Simulation summary

crystal  space group  functional  result  measured
Cr2MnCuO6  P1, triclinic  r2SCAN meta-GGA  volume 9.6 Å³/atom  -
CsScBr3  P63/mmc  r2SCAN+rVV10  highest magnetic moment on any atom 0.35 Bohr magnetons; magnetization 0.00 T; absolute value of the spin polarization at EF 0.0 %; energetic preference for ferromagnetism over the lowest-lying alternative ordering -5.9 meV per magnetic atom  -
KNdS2  R-3m  HSEsol  volume 27.1 Å³/atom  volume 27.39 Å³/atom (301 K, diffraction)
GaBiO3  Cm, monoclinic  rev-vdW-DF2  ρ 8.21 g cm⁻³; decomposition energy ΔEd (compound minus competing phases) 12 meV atom⁻¹  -
PbPdY  P-62m, hexagonal  DFT (PBE)  ρ 9.64 g cm⁻³; cohesive energy per atom 4.34 eV per atom; DOS at the Fermi level 0.34 per eV per atom  -
Al5AuPo8  P-42m, tetragonal  r2SCAN+rVV10  net magnetic moment μ 0.00 Bohr magnetons per atom  -
Ag2BaSiS4  I222, orthorhombic  r2SCAN meta-GGA  ρ 4.56 g cm⁻³; decomposition energy ΔEd (compound minus competing phases) -33 meV atom⁻¹; cohesive energy per atom 4.09 eV per atom  -
Co5Lu  P6/mmm, hexagonal  r2SCAN meta-GGA  ρ 9.72 g cm⁻³; cohesive energy per atom 4.76 eV per atom; DOS at the Fermi level 1.29 per eV per atom  -
beta-chromium oxyhydroxide  Pmn21, orthorhombic  r2SCAN+rVV10  calculated min. direct gap 2.64 eV  -
Ti5MgCs2O12  C2, monoclinic  r2SCAN+rVV10  shear modulus 37 GPa; elastic modulus 97 GPa  -
ScFeMnO4  Imma, orthorhombic  r2SCAN meta-GGA  highest magnetic moment on any atom 3.92 Bohr magnetons; magnetization 0.00 T; energetic preference for ferromagnetism over the lowest-lying alternative ordering -349 meV per magnetic atom  -
magnesium hexafluorozirconate  Cmcm, orthorhombic  r2SCAN meta-GGA  net magnetic moment μ 0.00 Bohr magnetons per atom  -
tetragonal scheelite BiVO4  I41/a  r2SCAN meta-GGA  ρ 7.06 g cm⁻³; decomposition energy ΔEd (compound minus competing phases) -65 meV atom⁻¹; cohesive energy per atom 5.17 eV per atom  BiVO4 (pucherite, Pbcn): density 6.57 g/cm³ (calculated from X-ray cell)
Mn4N3  P4/mmm  r2SCAN meta-GGA  ΔEf -0.57 eV per atom  -
Y2Ga3Ge  Pmm2  r2SCAN meta-GGA  ΔEf -0.76 eV per atom  -
RbSrTaO4  P4/nmm  HSE06 hybrid DFT  calculated bandgap energy 3.57 eV  -
zirconium trichloride  Immm, orthorhombic  r2SCAN+rVV10  volume 24.3 Å³/atom  ZrCl3 (C2/m): volume 40.84 Å³/atom (diffraction)
MgZrB2O6  R-3, rhombohedral  HSE06 hybrid DFT  volume 9.9 Å³/atom  -
Mo2GaO6  Pc, monoclinic  r2SCAN+U  ΔEf -2.04 eV per atom  -
LuTi3B4O12  R32, rhombohedral  r2SCAN meta-GGA  volume 10.2 Å³/atom  -
Zr4Nb8N3  P4/mmm  r2SCAN meta-GGA  ρ 7.93 g cm⁻³; decomposition energy ΔEd (compound minus competing phases) 53 meV atom⁻¹; cohesive energy per atom 6.64 eV per atom; DOS at the Fermi level 0.95 per eV per atom  -
LuPaF8  P-42m  r2SCAN+U  ΔEf -4.20 eV per atom  -
stannous chloride  Pm, monoclinic  r2SCAN+rVV10  ρ 4.04 g cm⁻³; cohesive energy per atom 3.23 eV per atom  SnCl2 (Pnma): cohesive energy 3.008 eV per atom (standard enthalpy of atomisation at 298 K); SnCl2 (phase not stated): density 3.95 g/cm³ (orthorhombic)
L12 Ir3Ta  Pm-3m, cubic  DFT (PBE)  ρ 20.84 g cm⁻³; cohesive energy per atom 8.22 eV per atom; DOS at the Fermi level 0.33 per eV per atom  density 20.6 g/cm³ (approximate)
AgLiCl2  P63mc, hexagonal  r2SCAN meta-GGA  ΔEf -1.33 eV per atom  -
ScSiSe3  P-31m  r2SCAN+rVV10  ρ 4.22 g cm⁻³; decomposition energy ΔEd (compound minus competing phases) 1 meV atom⁻¹; cohesive energy per atom 4.64 eV per atom  -
In2RhMg  Cmcm, orthorhombic  r2SCAN meta-GGA  shear modulus 24 GPa; elastic modulus 65 GPa  -
potassium manganese fluoride  I4/mcm, tetragonal  r2SCAN+U  ΔEf -3.04 eV per atom  -
SnGa2Au3  P63/mmc, hexagonal  r2SCAN meta-GGA  ΔEf -0.16 eV per atom  -
VCoCsF6  Imma, orthorhombic  r2SCAN+U  ΔEf -2.95 eV per atom  -
MnLaN2  I-42d, tetragonal  DFT (PBE)  net magnetic moment μ 0.00 Bohr magnetons per atom  -
iron dioxide  Pbca, orthorhombic  r2SCAN meta-GGA  volume 9.0 Å³/atom  FeO2 (P1): volume 14.21 Å³/atom (diffraction)